First-principles data

1. Ti-Mo-Cu compound Ti4MoCu3 [P4/mmm], -2.4% strain applied along the [100] axis: GGA-PBEsol volume 14 Å³/atom
2. strontium magnesium silver phosphide (Sr3Mg2Ag2P4) [P-3m1]: GGA-PBEsol volume 23 Å³/atom
3. Ni-Ag-Sn compound NiAgSn2 [P2_1/m], -4.5% strain applied along the [010] axis: HSE volume 19 Å³/atom
4. indium silver antimonide (In2AgSb) [Amm2]: PET-MAD-S 1.6 (machine-learned potential) volume 28 Å³/atom
5. Au4InSn2Sb [I4/mmm]: vdW-DF2 volume 27 Å³/atom
6. Pd-Au-Ag-Sn compound Pd4AuAgSn4 [Pm]: BEEF-vdW volume 21 Å³/atom
7. Sn4SSeTe2 [Cmmm], at 1 GPa: GGA-PBEsol volume 28 Å³/atom
8. InGaPAs [Pmm2]: HSE volume 24 Å³/atom
9. antiperovskite Co3FeN, +1.2% strain applied along the [110] axis: PET-OMat-S (machine-learned potential) volume 10 Å³/atom
10. Zr4HfC4 [I4/m]: r²SCAN volume 14 Å³/atom
11. magnesium cadmium hafnium oxide (Mg3CdHfO6) [R3m]: PET-OMat-S (machine-learned potential) volume 14 Å³/atom
12. La2Cd2Ge [Cmcm], +1.5% uniaxial strain along [100]: GGA-PBEsol volume 27 Å³/atom
13. C10H10Br6IN2P [C2/m]: rVV10 volume 16 Å³/atom
14. barium nickel palladium phosphide (BaNiPdP4) [I-4m2], -1% strain applied along the [100] axis: r²SCAN volume 19 Å³/atom
15. lithium tantalum niobium oxide (Li2TaNbO6) [R3]: HSE volume 11 Å³/atom
16. AgAuAl2O4 [C2]: r2SCAN+D3(BJ) volume 16 Å³/atom
17. GaInLu2C2O2 [P3m1]: r²SCAN volume 14 Å³/atom
18. copper nitride [Pm-3m], ε_biax = +1.6% in the (110) plane: PET-OMAD-S+D3(BJ) (machine-learned potential) volume 13 Å³/atom; vs experiment: unstrained Cu3N (Pm-3m): volume = 13.87 Å³/atom (diffraction)
19. ordered SnS1.5Te0.5 [P3m1]: LDA volume 24 Å³/atom
20. cesium rubidium platinum antimonide (CsRb3Pt2Sb4) [Amm2]: MACE-MPA-0 (machine-learned potential) volume 38 Å³/atom
21. Fe-Co-Ni compound Fe5Co2Ni [R3m]: EAM (force field) volume 12 Å³/atom
22. uranium cobalt germanide (UCo2Ge2) [I4/mmm], ε_biax = +1.6% in the (001) plane: GGA-PBEsol volume 15 Å³/atom; vs experiment: unstrained UCo2Ge2 (I4/mmm): volume = 15.81 Å³/atom (diffraction)
23. La2Pt4InSi3 [P-4m2], -1% biaxial strain in the (001) plane: r²SCAN volume 19 Å³/atom
24. Mo-Ag-Co compound Mo2Ag3Co3 [Amm2]: EAM (force field) volume 15 Å³/atom